DFT results

monoclinic Cd$_6$SSe$_5$ in C2/m, monoclinic / PBE / mass density: 6.556 g/cm3 / average distance from each atom to its closest neighbor: 2.815 angstrom / a-axis length: 6.990 angstrom / unit-cell edge length b: 12.12 angstrom / lattice parameter c: 6.989 angstrom / β angle of the conventional unit cell: 109.5 deg
AuGaSe2 in P3m1 / PBE (remark: doubtful) / mass density: 6.609 g/cm3
tetragonal BiPt$_6$Sb in I4mm, tetragonal / PBE / mass density: 17.53 g/cm3 / average distance from each atom to its closest neighbor: 2.811 angstrom / a-axis length: 4.023 angstrom / lattice parameter c: 17.57 angstrom / average nearest-neighbor distance at the 12-coordinate Bi site: 3.004 angstrom
CuSe in Cmcm / r2SCAN / mass density: 6.015 g/cm3 / average distance from each atom to its closest neighbor: 2.358 angstrom / a-axis length: 3.925 angstrom / unit-cell edge length b: 7.016 angstrom / lattice parameter c: 17.15 angstrom / min. NN distance for Cu: 2.287 angstrom [lab value: CuSe (P63/mmc): density 6 g/cm³]
trigonal ordered In$_{0.5}$Ga$_{0.5}$N in P3m1, trigonal / LDA / mass density: 6.755 g/cm3 / average distance from each atom to its closest neighbor: 1.977 angstrom / a-axis length: 3.324 angstrom / lattice parameter c: 5.460 angstrom / average nearest-neighbor distance at the 4-coordinate Ga site: 1.981 angstrom
monoclinic AlB$_4$N$_4$P in Cm, monoclinic, at 5 GPa / rev-vdW-DF2 / mass density: 2.762 g/cm3 / average distance from each atom to its closest neighbor: 1.519 angstrom / shortest N–neighbor distance in the first coordination shell: 1.371 angstrom / longest N–X distance (X = first-shell neighbor): 1.580 angstrom / relative volume variation: -16.02 %
tetragonal ZnNaAs in P4/nmm, tetragonal / PBEsol / mass density: 4.529 g/cm3 / average distance from each atom to its closest neighbor: 2.726 angstrom / a-axis length: 4.120 angstrom / lattice parameter c: 7.052 angstrom / average nearest-neighbor distance at the 4-coordinate As site: 2.569 angstrom [lab value: a = 4.176 Å]
tetragonal TaO$_2$H in P4/mmm, tetragonal / PBE / mass density: 6.168 g/cm3 / average distance from each atom to its closest neighbor: 1.925 angstrom / a-axis length: 3.885 angstrom / lattice parameter c: 3.817 angstrom / average nearest-neighbor distance at the 2-coordinate H site: 1.908 angstrom
MgSiAs2 in R-3m / PBE / mass density: 4.360 g/cm3 / average distance from each atom to its closest neighbor: 2.625 angstrom / a-axis length: 3.668 angstrom / lattice parameter c: 19.83 angstrom / average nearest-neighbor distance at the 6-coordinate As site: 2.692 angstrom
KCo2Zn9 in P6/mmm, at 6 GPa / r2SCAN / mass density: 7.202 g/cm3 / average distance from each atom to its closest neighbor: 2.478 angstrom / shortest K–neighbor distance in the first coordination shell: 2.740 angstrom / longest K–X distance (X = first-shell neighbor): 4.255 angstrom / relative volume variation: -17.34 %
cubic Al$_2$Ni in Fm-3m, cubic / PBEsol / mass density: 4.188 g/cm3 / average distance from each atom to its closest neighbor: 2.439 angstrom / a-axis length: 5.632 angstrom / average nearest-neighbor distance at the 8-coordinate Ni site: 2.439 angstrom
rock-salt TiN in Fm-3m, +1% uniaxial strain along [001] / PBE / mass density: 5.329 g/cm3 / average distance from each atom to its closest neighbor: 2.120 angstrom / shortest N–neighbor distance in the first coordination shell: 2.120 angstrom / longest N–X distance (X = first-shell neighbor): 2.145 angstrom / average transverse strain: -0.177 % [lab value: unstrained TiN (Fm-3m): density 5.43 g/cm³ (theoretical (fully dense) value)]
cubic NiReAs in F-43m, cubic / PBEsol / mass density: 12.08 g/cm3 / average distance from each atom to its closest neighbor: 2.426 angstrom / a-axis length: 5.603 angstrom / average nearest-neighbor distance at the 4-coordinate As site: 2.426 angstrom
trigonal GaB$_2$N$_2$Sb in P3m1, trigonal / PBEsol / mass density: 5.731 g/cm3 / average distance from each atom to its closest neighbor: 1.816 angstrom / a-axis length: 3.181 angstrom / lattice parameter c: 7.971 angstrom / average nearest-neighbor distance at the 4-coordinate Sb site: 2.184 angstrom
rhombohedral ordered Ge$_{0.25}$Si$_{0.75}$ in R3m, rhombohedral / PBEsol / mass density: 3.155 g/cm3 / average distance from each atom to its closest neighbor: 2.363 angstrom / a-axis length: 3.880 angstrom / lattice parameter c: 19.00 angstrom / average nearest-neighbor distance at the 4-coordinate Ge site: 2.389 angstrom
orthorhombic TaTiGe$_2$Si$_2$ in F222, orthorhombic / r2SCAN / mass density: 7.910 g/cm3 / average distance from each atom to its closest neighbor: 2.573 angstrom / a-axis length: 4.898 angstrom / unit-cell edge length b: 8.496 angstrom / lattice parameter c: 8.682 angstrom / average nearest-neighbor distance at the 10-coordinate Ta site: 2.747 angstrom
hexagonal InCo$_4$Ge in P-6m2, hexagonal / PBE / mass density: 9.045 g/cm3 / average distance from each atom to its closest neighbor: 2.428 angstrom / a-axis length: 4.211 angstrom / lattice parameter c: 5.059 angstrom / mean distance between the Co site and its first-shell neighbors: 2.602 angstrom
alpha-sodium manganese(III) oxide in C2/m, monoclinic / r2SCAN (remark: not the ground state) / mass density: 4.242 g/cm3 / average distance from each atom to its closest neighbor: 2.033 angstrom / a-axis length: 5.672 angstrom / unit-cell edge length b: 2.866 angstrom / lattice parameter c: 5.767 angstrom / β angle of the conventional unit cell: 113.3 deg [lab value: a = 5.672, b = 2.856, c = 5.807 Å (powder X-ray diffraction, on the paper's own axes); NaMnO2 (β, Pmmn): density 4.2 g/cm³]
FeNi in R-3m / PBEsol / mass density: 8.822 g/cm3 / average distance from each atom to its closest neighbor: 2.473 angstrom / a-axis length: 2.473 angstrom / lattice parameter c: 12.21 angstrom / average nearest-neighbor distance at the 12-coordinate Fe site: 2.480 angstrom [lab value: FeNi (tetrataenite, P4/mmm): density 8.28 g/cm³]
tetragonal Ge$_2$C in I-4m2, tetragonal / PBE / mass density: 5.578 g/cm3 / average distance from each atom to its closest neighbor: 2.122 angstrom / a-axis length: 3.519 angstrom / lattice parameter c: 15.13 angstrom / average nearest-neighbor distance at the 4-coordinate C site: 2.074 angstrom
trigonal In$_2$Li in P-3m1, trigonal / PBEsol / mass density: 5.939 g/cm3 / average distance from each atom to its closest neighbor: 2.953 angstrom / a-axis length: 3.274 angstrom / lattice parameter c: 7.126 angstrom / average nearest-neighbor distance at the 12-coordinate In site: 3.176 angstrom
tetragonal TiSnPb$_2$O$_6$ in I4/m, tetragonal / PBE / mass density: 8.502 g/cm3 / average distance from each atom to its closest neighbor: 2.131 angstrom / a-axis length: 5.691 angstrom / lattice parameter c: 8.164 angstrom / average nearest-neighbor distance at the 6-coordinate Sn site: 2.088 angstrom
tetragonal Y$_2$NdO$_4$Cl in P4/mmm, tetragonal / PBE / mass density: 4.916 g/cm3 / average distance from each atom to its closest neighbor: 2.380 angstrom / a-axis length: 3.955 angstrom / lattice parameter c: 9.104 angstrom / average nearest-neighbor distance at the 8-coordinate Nd site: 2.458 angstrom
trigonal ordered HfSe$_{1.5}$Te$_{0.5}$ in P-3m1, trigonal / r2SCAN+D3(BJ) / mass density: 7.590 g/cm3 / average distance from each atom to its closest neighbor: 2.715 angstrom / a-axis length: 3.784 angstrom / lattice parameter c: 25.47 angstrom / average nearest-neighbor distance at the 6-coordinate Hf site: 2.716 angstrom
CaLaRu2O6 in Fm-3m / PBE / mass density: 6.423 g/cm3 / average distance from each atom to its closest neighbor: 2.139 angstrom / a-axis length: 7.902 angstrom / average nearest-neighbor distance at the 12-coordinate Ca site: 2.794 angstrom
monoclinic HfO$_2$ (hafnium dioxide) in C2/m, monoclinic / r2SCAN / mass density: 8.138 g/cm3 / average distance from each atom to its closest neighbor: 1.984 angstrom / a-axis length: 13.07 angstrom / unit-cell edge length b: 3.950 angstrom / lattice parameter c: 6.961 angstrom / β angle of the conventional unit cell: 107.1 deg [lab value: HfO2 (tetragonal, P42/nmc): density 10 g/cm³ (high-temperature form)]
cubic Hf$_8$CaBa$_7$O$_{24}$ in Pm-3m, cubic / PBE / mass density: 7.893 g/cm3 / average distance from each atom to its closest neighbor: 2.269 angstrom / a-axis length: 8.396 angstrom / average nearest-neighbor distance at the 6-coordinate Hf site: 2.099 angstrom
PdAuPb8 in C222 / PBE / mass density: 11.05 g/cm3 / average distance from each atom to its closest neighbor: 2.942 angstrom / a-axis length: 6.883 angstrom / unit-cell edge length b: 12.37 angstrom / lattice parameter c: 6.919 angstrom / average nearest-neighbor distance at the 4-coordinate Pb site: 3.154 angstrom
CaGe in Cmcm / PBEsol / mass density: 3.893 g/cm3 / average distance from each atom to its closest neighbor: 2.823 angstrom / a-axis length: 4.493 angstrom / unit-cell edge length b: 10.76 angstrom / lattice parameter c: 3.979 angstrom / average nearest-neighbor distance at the 2-coordinate Ge site: 2.573 angstrom [lab value: a = 4.57, b = 10.832, c = 3.998 Å (single crystal, 200 K, single-crystal X-ray diffraction, on the paper's own axes)]
tetragonal ZnCuCs$_6$Cl$_{10}$ in I-42m, tetragonal / PBEsol / mass density: 3.566 g/cm3 / average distance from each atom to its closest neighbor: 2.776 angstrom / a-axis length: 9.103 angstrom / lattice parameter c: 14.40 angstrom / average nearest-neighbor distance at the 4-coordinate Cu site: 2.232 angstrom
TlGeI3 in Pm-3m / r2SCAN / mass density: 5.527 g/cm3 / average distance from each atom to its closest neighbor: 3.154 angstrom / a-axis length: 5.825 angstrom / average nearest-neighbor distance at the 12-coordinate Tl site: 4.119 angstrom
GeBiSbSe4 in I-4m2 / LDA / mass density: 6.682 g/cm3 / average distance from each atom to its closest neighbor: 2.790 angstrom / a-axis length: 5.675 angstrom / lattice parameter c: 11.10 angstrom / mean distance between the Se site and its first-shell neighbors: 2.831 angstrom